{"compound": "InLa4Te3(1 0 0) surface", "space_group": "I4/mmm, no. 139", "method": "r2SCAN+rVV10", "workfunction [eV]": 3.13}
{"compound": "ScRhSi2", "space_group": "Pnma", "method": "r2SCAN+rVV10", "heat of formation [eV atom⁻¹]": -0.96}
{"compound": "Cd7Be8SnO16", "space_group": "I-4", "method": "r2SCANh", "magnetic moment [μB per atom]": 0.00}
{"compound": "MgBeTe2", "space_group": "I-42d", "system": "Zr on Mg's site", "method": "the study of a defect in HSE06 (with r2SCAN+rVV10's lattice and size correction)", "donor level below the CBM (HSE06) [eV]": 1.22, "distance of the deepest charge transition level from the closer band edge, calculated with HSE06 [eV]": 1.22}
{"compound": "Zn2GeSe4", "space_group": "I-42m, no. 121", "method": "r2SCAN+rVV10", "mass per unit volume [g cm⁻³]": 5.14, "E_hull (compound itself excluded from the hull) [meV/atom]": 5, "E_coh [eV atom⁻¹]": 3.20}
{"compound": "Cu2SrO2", "space_group": "I41/amd, no. 141", "method": "DD-r2SCANH with spin-orbit coupling", "theoretical VBM–CBM gap [eV]": 3.45, "experiment": "optical gap 3.3 eV (tetragonal, direct, approximate)"}
{"compound": "Mo3Ti", "space_group": "Immm, no. 71", "method": "r2SCAN meta-GGA", "V/N [Å3/atom]": 15.6}
{"compound": "NbRh", "space_group": "P4/mmm", "system": "(101) surface", "method": "r2SCAN meta-GGA", "r²SCAN ΔE_ads(H) [eV]": -0.895}
{"compound": "Co13Fe4Nd2", "space_group": "R3m, no. 160", "method": "r2SCAN meta-GGA", "bulk modulus [GPa]": 134}
{"compound": "bismuth arsenide", "space_group": "R3m, no. 160", "method": "rev-vdW-DF2", "magnetic moment [μB per atom]": 0.00}
{"compound": "MoVTi3(1 0 -2) surface", "space_group": "P21/m, no. 11", "method": "r2SCAN meta-GGA", "workfunction [eV]": 3.92}
{"compound": "NiNbAs", "space_group": "Pnma, no. 62", "method": "r2SCAN, for its lowest face", "surface energy γ [J/m2]": 1.45, "work function Φ [eV]": 4.50}
{"compound": "Ga2SrAs2O7(0001) surface", "space_group": "R32, no. 155", "method": "r2SCAN+rVV10", "remark": "about 2.0 eV more on a face of like energy", "EA (semi-local DFT) [eV]": 0.03, "ionisation energy I at the semilocal level [eV]": 4.49}
{"compound": "Al4NiNd", "space_group": "Cmcm, no. 63", "method": "r2SCAN meta-GGA", "average energy of a set of vacancies [eV]": 1.36}
{"compound": "rubidium tetratitanate", "space_group": "C2/m, no. 12", "method": "r2SCAN meta-GGA", "V/N [Å3/atom]": 14.0}
{"compound": "Pb3MgLi5(10-10) surface", "space_group": "P3m1, no. 156", "method": "r2SCAN meta-GGA", "surface energy per unit area [J/m2]": 0.47}
{"compound": "InTaO4", "space_group": "Cmmm", "method": "r2SCAN meta-GGA", "V/N [Å3/atom]": 12.3, "experiment": "InTaO4 (P2/c): volume 11.98 Å³/atom (diffraction)"}
{"compound": "Ni4V3As4", "space_group": "Pm, no. 6", "method": "r2SCAN meta-GGA", "heat of formation [eV atom⁻¹]": -0.48}
{"compound": "Ba3Ti3O6(BO3)2", "space_group": "P-62m", "method": "r2SCAN meta-GGA", "mass per unit volume [g cm⁻³]": 4.99, "E_hull (compound itself excluded from the hull) [meV/atom]": 14, "E_coh [eV atom⁻¹]": 6.55}
{"compound": "ZnCd2S3", "space_group": "Cc, no. 9", "method": "DD-RSH-CAM with spin-orbit coupling", "theoretical minimum direct energy gap less the fundamental gap with the dielectric-dependent range-separated hybrid DD-RSH-CAM [eV]": 0.00}
{"compound": "Hf2CuGe4", "space_group": "Cmcm", "method": "r2SCAN meta-GGA", "average energy of a set of vacancies [eV]": 1.04}
{"compound": "RbInTe", "space_group": "P63mc", "method": "HSE06 hybrid DFT", "theoretical VBM–CBM gap [eV]": 1.45}
{"compound": "Pd7Te3(3 1 0) surface", "space_group": "C2/m, no. 12", "method": "r2SCAN meta-GGA", "remark": "perhaps lowered by a distortion", "surface energy per unit area [J/m2]": 0.49}
{"compound": "PdPtTe3", "space_group": "R-3m", "system": "(0001) surface", "method": "r2SCAN+rVV10", "workfunction [eV]": 4.84}
{"compound": "Hf4C3", "space_group": "R-3m", "system": "(0001) surface", "method": "r2SCAN meta-GGA", "remark": "on (0001), next to Hf", "r2SCAN activation energy for dissociation of adsorbed H2O [eV]": 0.17, "adsorption energy ΔE_ads of H2O dissociated into neighboring fragments, calculated with r2SCAN [eV]": -4.66, "r2SCAN TS energy for H2O dissociation relative to the gas-phase molecule and clean surface [eV]": -0.665}
{"compound": "Sn2Cu17", "space_group": "R-3m, no. 166", "method": "r2SCAN+rVV10", "mass per unit volume [g cm⁻³]": 8.95, "E_hull (compound itself excluded from the hull) [meV/atom]": 107, "E_coh [eV atom⁻¹]": 3.96, "DOS at the Fermi level [per eV per atom]": 0.35}
{"compound": "defect chalcopyrite HgIn2Te4", "space_group": "I-4", "method": "HSE06 hybrid DFT", "theoretical VBM–CBM gap [eV]": 1.30, "experiment": "band gap 0.86 eV (defect chalcopyrite (uncertain), 298 K)"}
{"compound": "NdTl9Te6", "space_group": "I4/m, no. 87", "method": "r2SCAN+rVV10", "mass per unit volume [g cm⁻³]": 8.70, "E_hull (compound itself excluded from the hull) [meV/atom]": -8}
{"compound": "Bi4InLa2", "space_group": "P-4m2, no. 115", "method": "r2SCAN+rVV10", "average energy of a set of vacancies [eV]": 0.66}
{"compound": "Ge3Se2S", "space_group": "C2/m, no. 12", "method": "HSE06 hybrid DFT", "theoretical VBM–CBM gap [eV]": 0.16}
{"compound": "SnZnCuAgTe4", "space_group": "I-4, no. 82", "system": "neutral Zn vacancy, Zn-rich", "method": "r2SCAN+rVV10", "energy of formation [eV]": 1.45}
{"compound": "PdSe", "space_group": "P42/m", "system": "(210) surface", "method": "RPBE", "RPBE ΔE_ads(*C) [eV]": 3.455}